Formula & Space group & System & lab value & Method & Remark & Result \\
\hline
ZnBi & Pbca & - & - & PBE & - & density of electronic states g(E) within roughly 0.4 eV on either side of the Fermi level 0.175 states/eV per atom \\
CoP$_{3}$ skutterudite & - & neutral antisite P on the Co sublattice (P$_{\mathrm{Co}}$), calculated in a cell of 32 atoms & - & PBEsol & doubtful & density of electronic states g(E) within roughly 0.4 eV on either side of the Fermi level 0.232 states/eV per atom \\
orthorhombic Na$_{3}$InO$_{2}$ & Pmmm, orthorhombic & - & - & r²SCAN & - & density of electronic states g(E) within roughly 0.4 eV on either side of the Fermi level 0.231 states/eV per atom \\
orthorhombic AlGaNP & Pmm2, orthorhombic & neutral Al vacancy defect (Vac$_{\mathrm{Al}}$), calculated in a cell of 32 atoms & - & PBEsol & doubtful & density of electronic states g(E) within roughly 0.4 eV on either side of the Fermi level 0.150 states/eV per atom \\
NbMoCN & R3m & - & - & LDA & - & density of electronic states g(E) within roughly 0.4 eV on either side of the Fermi level 0.424 states/eV per atom \\
hexagonal ZrHf & P$\bar{6}$m2, hexagonal & Ta-for-Hf substitution (Ta$_{\mathrm{Hf}}$), 8.33% Ta doping & - & PBE & - & density of electronic states g(E) within roughly 0.4 eV on either side of the Fermi level 1.038 states/eV per atom \\
trigonal WNbS$_{2}$Se$_{2}$ & P3m1, trigonal & neutral antisite S on the W sublattice (S$_{\mathrm{W}}$), calculated in a cell of 24 atoms & - & PBE+D3(BJ) & - & density of electronic states g(E) within roughly 0.4 eV on either side of the Fermi level 0.550 states/eV per atom \\
MAX-phase AlTi$_{2}$N & - & - & - & LDA & - & density of electronic states g(E) within roughly 0.4 eV on either side of the Fermi level 0.453 states/eV per atom \\
trigonal Sn$_{6}$CuAu$_{2}$Pd$_{3}$ & P$\bar{3}$m1, trigonal & Ga-for-Au substitution (Ga$_{\mathrm{Au}}$), 25% Ga doping & - & WC & - & density of electronic states g(E) within roughly 0.4 eV on either side of the Fermi level 0.407 states/eV per atom \\
trigonal PbSi$_{5}$ & P3m1, trigonal & Al-for-Pb substitution (Al$_{\mathrm{Pb}}$), 1 of 4 replaced & - & r²SCAN & - & density of electronic states g(E) within roughly 0.4 eV on either side of the Fermi level 0.091 states/eV per atom \\
trigonal Ta$_{2}$Se$_{3}$S & P3m1, trigonal & - & - & PBE+D3(BJ) & - & density of electronic states g(E) within roughly 0.4 eV on either side of the Fermi level 0.483 states/eV per atom \\
tetragonal Ru$_{4}$NbTaTi$_{2}$ & P4/mmm, tetragonal & - & - & r²SCAN+SOC & doubtful & density of electronic states g(E) within roughly 0.4 eV on either side of the Fermi level 0.714 states/eV per atom \\
tetragonal Al$_{4}$Ba & I4/mmm, tetragonal & - & - & PBEsol & - & density of electronic states g(E) within roughly 0.4 eV on either side of the Fermi level 0.288 states/eV per atom \\
orthorhombic HfTi$_{2}$CN$_{2}$ & Imm2, orthorhombic & Mo-for-Ti substitution (Mo$_{\mathrm{Ti}}$) (site 1 of 2), 1 of 10 replaced & - & r²SCAN & - & density of electronic states g(E) within roughly 0.4 eV on either side of the Fermi level 0.322 states/eV per atom \\
Au & - & neutral vacancy (Vac$_{\mathrm{Au}}$), calculated in a cell of 27 atoms & - & PBEsol & - & density of electronic states g(E) within roughly 0.4 eV on either side of the Fermi level 0.246 states/eV per atom \\
trigonal Pd$_{2}$Si & P31m, trigonal & Bi-for-Si substitution (Bi$_{\mathrm{Si}}$) (site 2 of 2), 1 of 9 replaced & - & r²SCAN+rVV10 & - & density of electronic states g(E) within roughly 0.4 eV on either side of the Fermi level 0.182 states/eV per atom \\
D019 ZrNi3 & P63/mmc & Hf substituting for Zr, 16.7% Hf & - & AM05 & - & density of electronic states g(E) within roughly 0.4 eV on either side of the Fermi level 0.353 states/eV per atom \\
pyrite-type SiP2 & Pa-3 & - & - & LDA & - & density of electronic states g(E) within roughly 0.4 eV on either side of the Fermi level 0.136 states/eV per atom \\
Al & - & - & plasma energy = 14.8 eV, product of resistivity and mean free path = 7.6 10⁻¹⁶ Ω m² (single crystal, by Fuchs' model, residual resistivity against thickness) & PW91 & - & density of electronic states g(E) within roughly 0.4 eV on either side of the Fermi level 0.425 states/eV per atom; ħω_p (directional average) 12.51 eV; orientationally averaged ρλ figure of merit 4.987 10⁻¹⁶ Ω m² \\
cubic GaCr$_{3}$ & Pm$\bar{3}$n, cubic & - & - & TPSS & - & density of electronic states g(E) within roughly 0.4 eV on either side of the Fermi level 0.662 states/eV per atom \\
hexagonal Al$_{5}$W & P6$_{3}$22, hexagonal & neutral W vacancy defect (Vac$_{\mathrm{W}}$), calculated in a cell of 36 atoms & - & revPBE & - & density of electronic states g(E) within roughly 0.4 eV on either side of the Fermi level 0.267 states/eV per atom \\
monoclinic TiNb$_{3}$Ta$_{2}$C$_{6}$ & Pm, monoclinic & - & - & revPBE & - & density of electronic states g(E) within roughly 0.4 eV on either side of the Fermi level 0.343 states/eV per atom \\
monoclinic Nb$_{6}$BC$_{3}$ & C2, monoclinic & - & - & LDA & - & density of electronic states g(E) within roughly 0.4 eV on either side of the Fermi level 0.412 states/eV per atom \\
TiCoPtAl & Pmmm & Ni substituting for Pt, 25% Ni & - & WC & - & density of electronic states g(E) within roughly 0.4 eV on either side of the Fermi level 0.862 states/eV per atom; electron spin polarization in an energy window around E$_{F}$ 6.83 %; total spin moment m$_{s}$ of the cell 2.967 μ_B; largest atomic spin magnetic moment 0.652 μ_B \\
InNb$_{2}$C MAX phase & - & - & - & r²SCAN & - & density of electronic states g(E) within roughly 0.4 eV on either side of the Fermi level 0.428 states/eV per atom \\
cubic Co$_{4}$LaTb & F$\bar{4}$3m, cubic & Y-for-Tb substitution (Y$_{\mathrm{Tb}}$), 1 of 4 replaced & - & r²SCAN & - & density of electronic states g(E) within roughly 0.4 eV on either side of the Fermi level 1.141 states/eV per atom; electron spin polarization in an energy window around E$_{F}$ -64.52 %; total spin moment m$_{s}$ of the cell 33.17 μ_B; largest atomic spin magnetic moment 5.839 μ_B \\
tetragonal Ca$_{3}$Sr$_{5}$ & I4/mmm, tetragonal & La-for-Ca substitution (La$_{\mathrm{Ca}}$) (next to 2 Ca and 10 Sr), 1 of 12 replaced & - & r²SCAN+D4 & - & density of electronic states g(E) within roughly 0.4 eV on either side of the Fermi level 1.236 states/eV per atom \\
rhombohedral Ti$_{2}$NO & R$\bar{3}$m, rhombohedral & neutral N vacancy defect (Vac$_{\mathrm{N}}$), calculated in a cell of 28 atoms & - & PBEsol & - & density of electronic states g(E) within roughly 0.4 eV on either side of the Fermi level 0.520 states/eV per atom \\
VMoB4 & Pmmm & - & - & LDA & - & density of electronic states g(E) within roughly 0.4 eV on either side of the Fermi level 0.446 states/eV per atom \\
cubic VTiBe$_{4}$ & F$\bar{4}$3m, cubic & Zr-for-Ti substitution (Zr$_{\mathrm{Ti}}$), 25% Zr doping & - & PBEsol & - & density of electronic states g(E) within roughly 0.4 eV on either side of the Fermi level 0.626 states/eV per atom; electron spin polarization in an energy window around E$_{F}$ -32.63 %; total spin moment m$_{s}$ of the cell 8.972 μ_B; largest atomic spin magnetic moment 1.339 μ_B \\
orthorhombic NiCoSi$_{4}$ & Pmmn, orthorhombic & - & - & PBE & - & density of electronic states g(E) within roughly 0.4 eV on either side of the Fermi level 0.193 states/eV per atom \\
C15 V$_{2}$Zr & Fd$\bar{3}$m, cubic & Hf-for-Zr substitution (Hf$_{\mathrm{Zr}}$), 1 of 8 replaced & - & r²SCAN & - & density of electronic states g(E) within roughly 0.4 eV on either side of the Fermi level 1.901 states/eV per atom \\